In experiments on NaTaO3 (Pm-3m), the volume is 12.15 Å³/atom (diffraction). Calculations on cubic NaTaO3 in Pm-3m with DFT (PBEsol) yield a volume of 12.3 Å³ per atom.
Calculations on diamond (C) (+1% (111) biaxial strain) with AIREBO (force field) yield an energy relative to the unstrained cell of 4.786 meV/atom and a mean in-plane stress, positive in tension of 13.26 GPa.
Calculations on NiAuSn2 in P-3m1 with DFT (PBEsol) yield a volume of 19.4 Å³ per atom.
Calculations on ordered Sn₀.₅Ge₀.₅Se₀.₅Te₀.₅ in Amm2 with SevenNet-l3i5 (machine-learned potential) yield a formation energy of -0.25 eV per atom.
Calculations on Al3P2As in P3m1 with WC yield a hole mass (harmonic mean over directions) of 0.306 m_e, a shear modulus (Hill average) of 43.54 GPa, a Young's modulus (Hill average) of 111.0 GPa, an elastic constant C11 of 148.8 GPa and an elastic constant C12 of 53.46 GPa.
With DFT (PBE), we obtain for PbAlAu₂O₄ in P6̄m2 (+1% (0001) biaxial strain) a volume of 14.4 Å³ per atom.
Calculations on CaF₂ in P4₂/mnm (+2.4% (001) biaxial strain) with PW91 yield an energy relative to the unstrained cell of 6.313 meV/atom and a mean in-plane stress, positive in tension of 2.547 GPa.
Calculations on In₂GeSiO₇ in Cm with SCAN (remark: doubtful) yield a hole mass (harmonic mean over directions) of 2.400 m_e.
With MACE-MPA-0 (machine-learned potential), we obtain for In₃Pd₃Cu₂Au₄ in P3m1 a lowest optical phonon at the zone centre (negative if imaginary) of 29.33 cm⁻¹.
With PET-OMat-S (machine-learned potential), we obtain for Cs2AgGaCl6 in P4/mmm (at 2 GPa) a volume of 26.9 Å³ per atom.
Calculations on Ga₆P₅As in C222 with r2SCAN meta-GGA yield a hole mass (harmonic mean over directions) of 0.211 m_e.
Calculations on Ga₇Fe₂Mg₃ in C2/c with DFT (PBE) yield a volume of 17.1 Å³ per atom.
With DFT (PBEsol), we obtain for Pt₃Cs₂S₂Se₂ in Fmm2 a longest distance from Pt to its first shell of neighbours of 2.466 Å.
Measurements on BN (P63mc) find a Knoop hardness of 3400 kgf/mm² (wurtzite), a longitudinal speed of sound of 16000 m/s, or 16 km/s (wurtzite, orientational average, inelastic X-ray scattering) and a transverse speed of sound of 11450 m/s (wurtzite, orientational average, inelastic X-ray scattering). Measurements on BN (cubic, F-43m) find a Poisson's ratio of 0.15. Calculations on w-BN in P6₃mc with DFT (PBEsol) yield an elastic constant C33 of 1052 GPa, an elastic constant C44 of 333.1 GPa, a Poisson's ratio (Hill average) of 0.123, a Vickers hardness (empirical estimate) of 58.82 GPa, a longitudinal speed of sound in a polycrystal of 16.09 km/s and a transverse speed of sound in a polycrystal of 10.55 km/s.
As measured, Li2CrO4 (R-3) has a formation enthalpy of -331.9 kcal/mol (298 K). Calculations on Li2CrO4 in Cmcm with DFT (PBEsol) yield a formation energy of -2.05 eV per atom.
With r2SCAN meta-GGA, we obtain for VMoSe3Te in P3m1 (on the lattice of WMoSe3Te) a magnetic moment of 0.17 μB per atom.
Calculations on TiS₂ in P3̄m1 (+2% (0001) biaxial strain) with GFN1-xTB (tight binding) (remark: doubtful: it relaxed to a cell whose proportions differ from the given one's by over 8%) yield a lowest optical phonon at the zone centre (negative if imaginary) of 216.3 cm⁻¹.
Calculations on cubic SrF₂ in Fm3̄m (-1% (110) biaxial strain) with DFT-LDA yield a calculated band gap of 6.94 eV.
With DFT (PBEsol), we obtain for Pb2ZrTiO6 in Amm2 a calculated band gap of 2.72 eV.
Calculations on Ga₃YN₄ in Pm (keeping the InGa₃N₄ lattice) with DFT (PBE) yield a lowest optical phonon at the zone centre (negative if imaginary) of 104.3 cm⁻¹, a mean electronic relative permittivity of 6.542 and a long-wavelength refractive index (mean over directions) of 2.558.
With r2SCAN meta-GGA, we obtain for Pb₂ZrBa₃O₉ in P3̄m1 (keeping the Ba₃ZrSn₂O₉ lattice) an electron effective mass of 0.28 electron masses.
With DFT-LDA, we obtain for B3P2As in I-4m2 (+1% uniaxial strain along [100], other dimensions held) an electron effective mass of 0.33 electron masses.
With r2SCAN meta-GGA, we obtain for ordered Na₂Mo₀.₅W₀.₅O₄ in F4̄3m (uniaxially strained by +2.4% along [110], zero transverse strain) a hole mass (harmonic mean over directions) of 5.227 m_e, an energy relative to the unstrained cell of 2.288 meV/atom and a uniaxial stress, positive in tension of 2.366 GPa.
Calculations on TiVCo2Si2 in P21/m (-1% biaxial strain in the (001) plane) with DFT-LDA yield an energy relative to the unstrained cell of 2.957 meV/atom and a mean in-plane stress, positive in tension of -3.877 GPa.
Calculations on a sheet of VSeTe (+1.5% uniaxial strain in its plane, at right angles to a shortest lattice vector) with SevenNet-l3i5 (machine-learned potential) yield an energy relative to the unstrained cell of 1.189 meV/atom and a uniaxial stress, positive in tension of 0.741 N/m.
With HSE06@PBE, we obtain for GeF₂ in Fm3̄m a calculated band gap of 5.24 eV.
With LDA (VWN), we obtain for Zn₉Co₂K in P6/mmm a density of states within about 0.4 eV of the Fermi level of 0.530 states/eV per atom.
Experimentally, unstrained CdS (wurtzite, P63mc) has a band gap of 2.42 eV (at Γ). Calculations on wurtzite CdS (+0.8% (0001) biaxial strain) with HSE06 hybrid DFT yield a calculated smallest direct gap of 1.918 eV.
With DFT-LDA, we obtain for Ga₂ScYN₄ in R3̄m an electron effective mass of 0.43 electron masses.
With DFT (PBEsol), we obtain for LuYSi₂O₇ in C2 (+0.75% uniaxial strain parallel to [010]) an energy relative to the unstrained cell of 0.203 meV/atom and a uniaxial stress, positive in tension of 0.836 GPa.
Calculations on AlGaInN₃ in Cm (-1.5% (001) biaxial strain) with PBE0@PBE yield a calculated band gap of 3.16 eV.
With PBE+D3, we obtain for Ga₃P₂As in P3m1 (-0.8% (0001) biaxial strain) a hole mass (harmonic mean over directions) of 0.183 m_e.